{"formula": "CuInAu2Sn2", "sg": "R3m, no. 160", "xc": "mBEEF", "remark": "doubtful: it includes the strain energy of another functional's geometry", "formation energy [eV per atom]": -0.22}
{"formula": "Tl2SrPb2Se4", "sg": "C2/m", "xc": "DFT-LDA", "remark": "doubtful: it includes the strain energy of another functional's geometry", "formation energy [eV per atom]": -0.64}
{"formula": "orthorhombic AgCNS", "xc": "DFT (PBEsol)", "formation energy [eV per atom]": 0.27, "experiment": "AgCNS (C2/c): formation enthalpy = 88 kJ/mol, or 0.228 eV/atom (298 K)"}
{"formula": "AcAg2BSe4", "sg": "I222, no. 23", "xc": "r2SCAN meta-GGA", "formation energy [eV per atom]": -0.86}
{"formula": "Pb4CdSe5", "sg": "I4/m, no. 87", "xc": "TM", "formation energy [eV per atom]": -0.54}
{"formula": "Rb2KIrBr6", "sg": "Fm-3m, no. 225", "xc": "MS-PBEl", "formation energy [eV per atom]": -1.16}
{"formula": "Al5Ga", "sg": "Cmmm, no. 65", "xc": "OFR2", "formation energy [eV per atom]": 0.03}
{"formula": "Na4Ba3SrAs4", "sg": "P-43m, no. 215", "xc": "DFT (PBEsol)", "formation energy [eV per atom]": -0.83}
{"formula": "ScIrRhGa", "sg": "F-43m", "xc": "HSE06 hybrid DFT", "formation energy [eV per atom]": -1.13}
{"formula": "L10 FePt", "xc": "r2SCAN meta-GGA", "formation energy [eV per atom]": -0.33, "experiment": "formation enthalpy = -45.9 kJ/mol, or -0.238 eV per atom (give or take 0.02)"}
{"formula": "FrPdO2", "sg": "Cmcm", "xc": "r²SCAN+D3(BJ)", "formation energy [eV per atom]": -0.89}
{"formula": "Sn2Ge3S2Te3", "sg": "Cm, no. 8", "xc": "DFT (PBEsol)", "formation energy [eV per atom]": -0.22}
{"formula": "chalcopyrite CuInS2", "sg": "I-42d", "xc": "WC", "formation energy [eV per atom]": -0.52, "experiment": "formation enthalpy = -221.7 kJ/mol"}
{"formula": "Ni3Cu2Pt", "sg": "C2/m", "xc": "r2SCAN meta-GGA", "formation energy [eV per atom]": -0.01}
{"formula": "HfPbSe3Te", "sg": "P3m1", "xc": "r²SCAN+D3(BJ)", "formation energy [eV per atom]": -0.69}
{"formula": "SrTaNO2", "sg": "P4mm, no. 99", "xc": "DFT-LDA", "formation energy [eV per atom]": -2.92}
{"formula": "RbPtO6I", "sg": "P312", "xc": "WC", "formation energy [eV per atom]": -0.81}
{"formula": "CaRhP", "sg": "I41md", "xc": "HSE06 hybrid DFT", "formation energy [eV per atom]": -1.12}
{"formula": "PbLa2SnO6", "sg": "R3", "xc": "PBEsol+D3", "formation energy [eV per atom]": -2.51}
{"formula": "In4AlGaP2Sb4", "sg": "P1, no. 1", "xc": "HSE06 hybrid DFT", "formation energy [eV per atom]": -0.27}
{"formula": "Ca3FeCu2O6", "sg": "C2/m, no. 12", "xc": "r2SCAN meta-GGA", "formation energy [eV per atom]": -2.12}
{"formula": "Zr2C", "sg": "P-3m1, no. 164", "xc": "HSE06 hybrid DFT", "formation energy [eV per atom]": -0.73}
{"formula": "BaSnWO6", "sg": "P312", "xc": "HSE06 hybrid DFT", "formation energy [eV per atom]": -2.28}
{"formula": "SrCaSc2As2O2", "sg": "Pm, no. 6", "xc": "MACE-MPA-0 (machine-learned potential)", "formation energy [eV per atom]": -2.15}
{"formula": "Ca2In2Se5", "sg": "P-3m1, no. 164", "xc": "DFT-LDA", "formation energy [eV per atom]": -1.17}
{"formula": "LaCuZnAl2", "sg": "I-4m2", "xc": "SOGGA", "formation energy [eV per atom]": -0.34}
{"formula": "CsTlTeSe4", "sg": "Cm, no. 8", "xc": "r2SCAN meta-GGA", "formation energy [eV per atom]": -0.49}
{"formula": "MgNbPt2", "sg": "P4/mmm", "xc": "r²SCAN-L", "formation energy [eV per atom]": -0.75}
{"formula": "Sc4HfTiIr6", "sg": "C2/m, no. 12", "xc": "r2SCAN meta-GGA", "formation energy [eV per atom]": -1.06}
{"formula": "NiTe2", "sg": "Pnnm", "xc": "HSE06 hybrid DFT", "remark": "doubtful: it includes the strain energy of another functional's geometry", "formation energy [eV per atom]": -0.19, "experiment": "NiTe2 (P-3m1): formation enthalpy = -21 kcal/mol (298 K)"}
{"formula": "Zr4Se7S", "sg": "Cm", "xc": "rVV10", "formation energy [eV per atom]": -1.36}
{"formula": "AgBiO2", "sg": "C2/m, no. 12", "xc": "DFT (PBEsol)", "formation energy [eV per atom]": -0.76}